DFT results

Ba4SrTe5 (R-3m), +3.6% uniaxial strain along [0001], other dimensions held by PBEsol (remark: without LO-TO splitting) → top zone-centre optical mode 140 cm-1
ZrSeTe (#186) by r2SCAN → average DOS within approximately ±0.2 eV of the Fermi level 0.141 states/eV per atom
SrZnO2 (#152) by MACE-MPA-0 (machine-learned potential) → bulk modulus 88 GPa
Sr2Ca2SiGeO8 (#5) by vdW-DF3-opt2 → volume 14.4 Å3/atom
cotunnite (PbCl2) (#62), at p = 8 GPa by PBEsol → shear modulus (VRH average) 20.39 GPa, isotropic Young's modulus in the Voigt–Reuss–Hill (VRH) scheme 56.10 GPa, ν_VRH 0.376, isotropic aggregate VP 3.801 km/s, S-wave velocity of the polycrystalline material 1.696 km/s [observed: PbCl2 (orthorhombic, Pnma) at ambient pressure: shear modulus = 10.24 GPa (298 K, Hill average of single-crystal constants, Brillouin scattering elastic constants), Poisson's ratio = 0.342 (single crystal, 298 K, isotropic Hill average from single-crystal elastic constants, Brillouin scattering), longitudinal speed of sound = 2.698 km/s (single crystal, 298 K, isotropic Hill average from single-crystal elastic constants, Brillouin scattering), transverse speed of sound = 1.323 km/s (single crystal, 298 K, isotropic Hill average from single-crystal elastic constants, Brillouin scattering)]
BaSrW2O8 (I-4m2) by PET-MAD-S 1.6 (machine-learned potential) → volume 18.1 Å3/atom
Fe2CoMn3 (P2/m) by r2SCAN (remark: not the ground state; doubtful) → average DOS within approximately ±0.2 eV of the Fermi level 1.373 states/eV per atom
rhombohedral Bi2Te3, ε_[1-100] = -1.2%, uniaxial by HISS → calculated lowest direct band-gap energy E_dir 1.003 eV [observed: unstrained Bi2Te3 (R-3m): smallest direct gap = 0.18 eV]
Co2Ge2STe3 (#160), using the Sn2Ge2STe3 cell parameters by optB88-vdW → calculated band-gap energy 0.00 eV
CsLi2Cl3 (#71) by PBEsol → volume 23.6 Å3/atom
HfS2 (I4/m) by r2SCAN → D_calc 5.103 g/cm³, mean nearest-neighbour distance 2.521 angstrom, a-axis lattice constant 13.11 angstrom, lattice parameter c 3.677 angstrom, ⟨d⟩ from the Hf site to its 6 NNs 2.540 angstrom [observed: HfS2 (hexagonal, P-3m1): density = 6.03 g/cm³ (theoretical density)]
CaMgS2 (#166) by PBEsol → a-axis lattice constant 3.828 angstrom, lattice parameter c 18.71 angstrom, D_calc 2.695 g/cm³, mean nearest-neighbour distance 2.670 angstrom, minimum pair distance r_min around Mg sites 2.633 angstrom
AgCuCl6 (#149) by PBEsol → wavenumber of the lowest-lying optical phonon at the Brillouin zone centre (negative if imaginary) 72.35 cm-1
Ti3MoSi2 (P-3m1) by r2SCAN → ρ0 × λ (∥ c) 10.83 10⁻¹⁶ Ω m²
Ti2Mo2C3 (#12), (001) in-plane biaxial strain of +0.75% by PET-OMat-S (machine-learned potential) (remark: without LO-TO splitting) → top zone-centre optical mode 707 cm-1
ZrNi2Cu3 (#191), using the ZrNi2Zn3 cell parameters by PBEsol → net spin moment 0.00 μ_B/atom
Ca4TaNbAs6 (C2) by revTPSS → average DOS within approximately ±0.4 eV of the Fermi level 0.187 states/eV per atom
YZnAsO (P4/nmm) by r2SCAN → volume 17.2 Å3/atom
TaVSn2 (#107) by MS-B86bl → average DOS within approximately ±0.2 eV of the Fermi level 0.858 states/eV per atom, mean Fermi speed 3.050 10⁵ m/s
Y6In3PN2 (#12) by PBEsol → ΔEf -1.09 eV atom⁻¹
CsYCdSe3 (Cmcm) by r2SCAN → volume 32.1 Å3/atom [observed: volume = 30.91 Å³/atom (153 K, diffraction)]
In4NP2Sb (#156) by PBEsol → calculated band-gap energy 0.00 eV
ZrZnAl2 (#123) by HSE06 → ΔEf -0.53 eV atom⁻¹
zinc-blende GeC (#216) by SCAN+rVV10 → volume 11.9 Å3/atom
Sc3GaO (#221) by r2SCAN → volume 16.3 Å3/atom
YSc6AlN8 (#65) by BEEF-vdW (remark: doubtful: it includes the strain energy of another functional's geometry) → ΔEf -1.71 eV atom⁻¹
Zr2WAu (#225) by WC → average DOS within approximately ±0.2 eV of the Fermi level 0.782 states/eV per atom, mean Fermi speed 3.950 10⁵ m/s
Pb3GeSn2 (#156) by PBEsol → average DOS within approximately ±0.2 eV of the Fermi level 0.205 states/eV per atom, shear modulus (VRH average) 14.37 GPa, isotropic Young's modulus in the Voigt–Reuss–Hill (VRH) scheme 38.06 GPa, elastic tensor component C11 57.47 GPa, elastic tensor component C12 25.93 GPa, elastic tensor component C13 24.54 GPa
Ag2ZnPbS4 (I-4) by HSE06 → volume 23.9 Å3/atom
RbAgHfF6 (P312) by HSE06 → wavenumber of the lowest-lying optical phonon at the Brillouin zone centre (negative if imaginary) 30.50 cm-1
Be2PbS3 (P-3m1) by PET-OMat-S (machine-learned potential) (remark: without LO-TO splitting) → top zone-centre optical mode 424 cm-1
TiZn2Ge (C2/m) by r²SCAN+D3(BJ)-ATM → average DOS within approximately ±0.4 eV of the Fermi level 0.330 states/eV per atom